Simulation summary

crystal & space group & case & measured & method & remark & result \\
\hline
AlN (wurtzite), Ca content 16.7% and Si content 16.7% of cation sites & - & (0001) film, +2% biaxial strain, one Al$_{32}$Ca$_{8}$Si$_{8}$N$_{48}$ SQS & - & DFT-LDA & not checked against measurements & basal-plane static dielectric constant at fixed strain 10.00; κ$_{33}$ (static, fixed strain) 11.16 \\
adsorbed MoF$_{6}$ on clean RuO$_{2}$(110) & - & associative (non-dissociative) adsorption at 0.85 nm⁻² & - & rev-vdW-DF2 & the same calculation in r2SCAN+rVV10 missed its lab check; at best metastable, as a reacted form is lower in r2SCAN+rVV10 & adsorption energy (negative if bound) -1.67 eV \\
diamond-cubic Ge & - & nitrogen at a substitutional site adjacent to antimony at a substitutional site, at the measured lattice, charge 0, C3v symmetry, local vibrational mode: the only one, 2-fold degenerate & - & r2SCAN meta-GGA & - & proportion of the vibrational mode's kinetic energy localised on the nitrogen of the defect 0.92; maximum kinetic energy distribution (KED) fraction among the 3 germanium atoms 1.95 Å from the defect's nitrogen 0.03; kinetic energy fraction of the mode localized on the 2nd largest contributor of the 3 Ge neighbors at 1.95 Å from the defect N 0.03; kinetic energy fraction of the mode localised on the 3rd largest contributor of the 3 Ge neighbours at 1.95 Å from the defect N 0.03 \\
bare Mo(110) & - & band of the wag of CH2 bonded to C and S (mixed with the rock of CH3 bonded to C; one mode per cell) at the reacting site after the step EtSH → SEt* + H* (EtSH dissociates at a bond to H), 1.1 nm² cell & - & DFT (PBEsol) & such values missed their lab check in r2SCAN+rVV10; the product may have lower forms & wave number (harmonic) 1181 cm-1 \\
amorphous indium gallium oxide with an atomic In:Ga ratio of 1:1 & - & O atom (neighbours In at 2.09 Å (which has 5 O), In at 2.09 Å (5 O), In at 2.15 Å (6 O); 2.42 Å from the defect) at an O vacancy (charge +2; the missing O was bonded to 3 In and 1 Ga; nearest metals Ga at 2.0 Å, In at 2.3 Å, In at 2.5 Å, In at 2.7 Å and In at 3.3 Å) & - & HSE06 ΔSCF on r2SCAN geometries & not checked against measurements; a learned potential made the glass; without the cell's charged background, about 0.2 eV higher per unit of positive charge & oxygen 1s core-level binding energy minus its mean value in the film without defects -0.16 eV \\
4H-SiC & - & indium incorporated on the carbon sublattice, polytype 4H, C h-site, defect charge +2, spin 2S = 3 & - & HSE06 (partly with r2SCAN force constants) + T-matrix & not checked against measurements; the defect's scattering is probably a little low; a weak resonance can come from the cell's size; leaves out scattering by the defect's spin or reorientation; from a small supercell, whose images affect the defect strongly & phonon-scattering resonance frequency f$_{res}$ 2.9 THz \\
B3 AlAs & - & hydrogen in an interstitial position & - & DD-RSH-CAM & this method missed its lab check & highest stable defect charge state 1 e; lowest thermodynamically stable charge state -1 e \\
reaction ScCl$_{3}$(OH$_{2}$)(g) + e⁻ → ScCl$_{3}$⁻(g) + H$_{2}$O⁺(g) + e⁻ & - & - & - & r2SCAN-D4//ωB97X-D3(BJ) & not checked against measurements & thermodynamic threshold energy at 0 K 11.75 eV \\
amorphous SiO$_{2}$ after drying, with exposed, strained Si and a free OH coverage of 1.4 per nm² & - & MoOCl4 adsorbed, cell footprint 1.45 nm², gas pressure set to 10 Pa & - & transition-state theory on ωB97M-V//r2SCAN+rVV10 & not checked against measurements; one patch of a glass that a learned potential made; the slab has a lower form & log10(θ) at adsorption-desorption equilibrium for the intact molecule, 250 °C, reactions ignored -5.8 \\
YZn$_{3}$ & Pnma & geometry optimized at the r²SCAN level, axis convention b < a < c & - & r2SCAN + spin-orbit coupling + Boltzmann transport with a constant relaxation time & the same calculation in r2SCAN missed its lab check on Hall coefficients for a constant mean free path & initial slope dρ_H/dB of the ordinary Hall resistivity for B ∥ a at 295 K (negative if electron-like) 5.52 ×10⁻¹⁰ m³/C; low-field Hall coefficient R$_{0}$ for H ∥ b at T = 295 K 1.08 ×10⁻¹⁰ m³/C; low-field ordinary Hall coefficient R$_{H}$ at 295 K for B ∥ c 4.89 ×10⁻¹⁰ m³/C; ordinary Hall effect (OHE) coefficient averaged over orientations at 295 K (weak field, negative for electrons) 3.83 ×10⁻¹⁰ m³/C \\
Al$_{3}$Ti & I4/mmm & off-stoichiometric, +0.2 at.% Ti, Strukturbericht D0_22 & - & RPBE + dilute-defect thermodynamics & the same calculation in r2SCAN missed its lab check on diffusion in compounds; a lower path may exist & Q$_{2V}$,eff (∥ c, 300 °C), E$_{f}$,2V + E$_{m}$,2V 5.79 eV \\
the reaction CH3C(CH)C(CH2)CH3* + O* → CH3C(CH)C(CH)CH3* + OH* on Ru(10-11) & - & - & - & harmonic transition-state theory on rev-vdW-DF2 & this method missed its lab check on barriers & 200 °C forward rate constant per site at unit coverages, log10(k/s⁻¹) 1.1; 300 °C forward rate constant per site at unit coverages, log10(k/s⁻¹) 3.3; 400 °C forward rate constant per site at unit coverages, log10(k/s⁻¹) 4.9; log10 of the reverse rate constant in s⁻¹ at 300 °C, per site at unit coverages 3.1 \\
a-InGaZnO (In:Ga:Zn = 3:1:2) & - & H atom (of a hydroxyl; nearest O at 0.981 and 1.83 Å; its O has Zn at 2.07 Å (which has 4 O), In at 2.12 Å (5 O)) at interstitial H (charge +1; as a hydroxyl; nearest metals Zn at 2.4 Å, In at 2.7 Å, In at 2.7 Å, In at 2.7 Å and Ga at 3.4 Å) & - & r2SCAN meta-GGA & such values missed their lab check, which had only other elements; a learned potential made the glass & C_Q(²H) 0.244 MHz; quadrupolar asymmetry parameter η$_{Q}$ 0.09 \\
F on O's site in amorphous In-Ga-Zn oxide (In:Ga:Zn = 3:1:1) & - & at an O site originally bonded to Zn at 1.96 Å, Zn at 2.06 Å, In at 2.08 Å, Zn at 2.14 Å, Fermi level at the conduction band minimum, against ½F2 and ½O2 & - & HISS & a learned potential made the glass; not checked against measurements; one site in one model; the ion has left its site, so it's more like an interstitial near a neutral vacancy & formation energy of the defect in the -1 charge state 0.04 eV \\
a Si vacancy near the interface of HfO2 on Si(001) & - & 8.5 Å into the Si from interface 1, the upper (001) face of Si against HfO2, at a site bonded to 4 Si & - & r2SCAN meta-GGA & one site in one model; one charge is only metastable; the defect moves or rebonds away from this site; not converged with the cell's size; the same calculation in HSE06 missed its lab check & E$_{t}$ − E$_{v}$ (-1/-2), Si 0.80 eV \\
m-HfO$_{2}$(010) with TiN(001) top and bottom electrodes & - & Hf atom (bonded to 5 O at 2.06 to 2.28 Å, 1 F at 2.10 Å and 1 N at 2.45 Å; bonded to the added F; 2.6 Å into the monoclinic HfO2(010) from the electrode's outer plane) at F on O's site (2.1 Å into the monoclinic HfO2(010) from the electrode's outer plane) in a stack & - & r2SCAN ΔSCF & atoms' shifts narrowly missed their lab check; one small model of the interface; the stack has a lower, rebuilt form; includes a wider rearrangement of the stack; atoms move off their sites; a final state screened by an electron from the metal, up to 1 eV under the poorly screened one; the oxide's binding energies are probably too high & E$_{B}$^F(Hf 4f, solid) − E$_{B}$^V(Hf 4f, HfF$_{4}$ gas) -8.07 eV \\
gaseous ScCl3(PH3) & - & name: trichloro(phosphine)scandium & - & ωB97M-V without VV10//ωB97X-D3(BJ) & not checked against measurements & mean electronic polarisability at zero frequency 15.4 Å^3 \\
a-InGaZnO (In:Ga:Zn = 5:1:6) & - & O atom (bonded to 4 In; 3.41 Å from the defect) at an O vacancy (charge 0; the missing O was bonded to 3 In and 1 Zn; nearest metals In at 1.5 Å, Zn at 1.8 Å, In at 2.3 Å, In at 2.9 Å and Zn at 3.3 Å) & - & r2SCAN meta-GGA & such values missed their lab check; a learned potential made the glass & C_Q(¹⁷O) -1.58 MHz; quadrupolar asymmetry parameter η$_{Q}$ 0.87 \\
Hf5GaSn3 & P63/mcm & r2SCAN structure & - & r2SCAN + Boltzmann transport with a constant mean free path & this method missed its lab check; the bands' parts of the mean Hall coefficient nearly cancel, so unequal scattering could change even its sign; so anisotropic that a polycrystal's value can lie far from the mean & apparent carrier concentration from the magnitude of the mean Hall coefficient at 295 K 4.42 ×10²² cm⁻³; Hall mobility at 295 K divided by the mean free path in nm 0.691 cm²/(V s) \\
FeSi-type RuSi & - & selenium incorporated on the silicon sublattice & - & DD-RSH-CAM & a charge may not be stable; a further charge may be stable; this method missed its lab check & highest stable defect charge state 2 e \\
Ta & Im$\bar{3}$m & freestanding (110) thin film (t = 0.47 nm), thickness 2 ML, temperature 300 K, current direction [001] & - & PBEsol on rescaled r2SCAN geometries & not checked against measurements & Sharvin conductance per unit width 13.6 G₀/nm; specific ballistic conductance G$_{b}$/A 2.27 ×10¹⁵ S/m²; ballistic conductance per unit area normalised by its bulk value 1.23; (σ/τ)/(σ/τ)_bulk at equal constant τ 1.20 \\
N on O's site in amorphous InGaZnO4 of low density (4.75 g/cm³) & - & at an O site originally bonded to Ga at 1.88 Å, Zn at 2.01 Å, In at 2.26 Å, In at 2.45 Å & - & HISS & a learned potential made the glass; not checked against measurements, and a related check on crystals missed; a single hole may be bound too weakly; one site in one model & donor ionization energy (1+/0) 0.79 eV; (0/1-) charge transition level below the CBM 1.20 eV; (1+/0) charge transition level above the VBM 2.62 eV; acceptor ionization energy (0/1-) 2.20 eV \\
SrCo$_{2}$Al$_{9}$ & P6/mmm & - & a = 7.899, c = 3.916 Å (powder XRD) & r2SCAN meta-GGA & - & a 7.850 Å; lattice parameter c 3.899 Å \\
the gas-phase dissociative ionization e⁻ + Ru(CO)2(PH3) → Ru(CO)(PH3)⁺ + CO + 2 e⁻ & - & - & - & CCSD(T)//ωB97X-D3(BJ) & not checked against measurements & thermodynamic threshold energy at 0 K 8.62 eV \\